In<sub>2</sub>PBr (No. 31) (+3% [100] uniaxial strain) was studied in PBE+D3(BJ), where its average volume per atom equals 29.9 A^3/atom.
Within GGA-PBEsol, monoclinic InGaAl2O6 (Cm, monoclinic) (+3% biaxial strain in the (010) plane) is found to have an average volume per atom of 11.3 A^3/atom.
Within GGA-PBE, HgCo<sub>2</sub>O<sub>3</sub> (No. 8) is found to have a net magnetic moment μ of 0.99 μ_B/atom.
potassium cadmium fluoride (No. 221) (lattice parameters set to KZnF<sub>3</sub> values) was studied in r²SCAN+D4, where its theoretical direct gap E<sub>g</sub>,dir equals 7.371 eV.
Within DFT-LDA, Cu<sub>2</sub>CoSn (No. 225) (remark: not the ground state) is found to have a density of states within about 0.2 eV of the Fermi energy of 0.783 states/eV per atom, an average electron speed at the Fermi level of 4.081 10⁵ m/s, a spin polarization ratio near the Fermi energy of -27.73 % and a largest single-site spin moment (m<sub>max</sub>) of 0.499 Bohr magnetons.
Within SevenNet-0 (machine-learned potential), ZrTi<sub>2</sub> (No. 191) (ε<sub>biax</sub> = +0.5% in the (0001) plane) is found to have an average volume per atom of 19.5 A^3/atom.
Within MACE-MPA-0 (machine-learned potential), CoPtCu<sub>6</sub> (No. 187) (ε<sub>biax</sub> = +1.5% in the (0001) plane) is found to have an average volume per atom of 12.7 A^3/atom.
AuYO2 (P3m1) was studied in MACE-MPA-0 (machine-learned potential) (remark: doubtful), where its E<sub>form</sub> equals -1.80 eV/atom.
MnCdNF (P-6m2) (at 5 GPa) was studied in GGA-PBEsol, where its ρ equals 5.861 g cm⁻³, its average nearest-neighbor distance ⟨d<sub>NN</sub>⟩ equals 2.217 Å and its d<sub>avg</sub> (Mn site to first-shell neighbours) equals 2.217 Å.
Within PET-OMAD-S+D3(BJ) (machine-learned potential), P<sub>2</sub>Te<sub>3</sub> (No. 62) is found to have an average volume per atom of 23.7 A^3/atom.
Ag<sub>2</sub>InGaS<sub>4</sub> (No. 82) was studied in GGA-PBEsol, where its compression modulus equals 68 GPa.
Within GGA-PBEsol, ordered In<sub>0.5</sub>Ga<sub>0.5</sub>P (No. 156) (ε<sub>biax</sub> = -1.2% in the (0001) plane) (remark: doubtful) is found to have an ε<sub>s</sub> of 13.1.
Sn<sub>5</sub>Si<sub>7</sub> (No. 8) was studied in GGA-PBE, where its average volume per atom equals 26.8 A^3/atom.
AgCu<sub>3</sub>As<sub>4</sub>S<sub>4</sub> (No. 6) was studied in PET-OMat-S (machine-learned potential), where its average volume per atom equals 20.7 A^3/atom.
CrI2 (P21) (+3% biaxial strain in the (010) plane) was studied in r²SCAN+D3(BJ), where its average volume per atom equals 34.7 A^3/atom. Measurements on unstrained CrI2 (Cmc21) find a volume of 33.43 Å³/atom (diffraction).
cubic BaZrO3 (Pm-3m) (started as P4mm) was studied in GGA-PBEsol, where its average volume per atom equals 14.6 A^3/atom. Experiment gives it a volume of 14.73 Å³/atom (diffraction).
Within DFT-LDA, face-centered cubic potassium metal is found to have an average volume per atom of 61.8 A^3/atom. Measurements on K (Im-3m) find a volume of 71.77 Å³/atom (66 K, diffraction).
ordered Hf<sub>0.5</sub>Ti<sub>0.5</sub>O<sub>2</sub> (No. 7) (+2.4% [010] uniaxial strain) was studied in GGA-PBE (remark: doubtful: the result may have an error that comes from the set-up or the analysis), where its longest O–X distance (X = first-shell neighbor) equals 2.188 Å.
Within rev-vdW-DF2, ordered Sn<sub>0.25</sub>Ge<sub>0.75</sub>S (No. 6) is found to have an average volume per atom of 21.8 A^3/atom.
Within GGA-PBE, GeTaCSn (No. 156) is found to have a density of states within about 0.4 eV of the Fermi energy of 0.477 states/eV per atom.
Within GGA-PBE, VWSi<sub>4</sub> (No. 12) (ε<sub>biax</sub> = +3% in the (001) plane) is found to have a longest V–X distance (X = first-shell neighbor) of 2.703 Å and an ε<sub>⊥</sub> (normal to the (001) plane) of -1.799 %.
Within DFT-LDA, ZrFe6Ge6 (P6/mmm) (spins ferromagnetic) (remark: doubtful: it includes the strain energy of another functional's geometry) is found to have an E<sub>form</sub> of -0.31 eV/atom.
ordered Sn<sub>0.3</sub>Si<sub>0.7</sub> (No. 160) (ε<sub>biax</sub> = -2.4% in the (0001) plane) was studied in GFN1-xTB (tight binding), where its average volume per atom equals 24.0 A^3/atom.
Mn<sub>2</sub>SiWO<sub>7</sub> (No. 8) was studied in PET-OMat-S (machine-learned potential) (remark: without LO-TO splitting), where its maximum zone-center phonon frequency (no LO-TO splitting) equals 975 1/cm.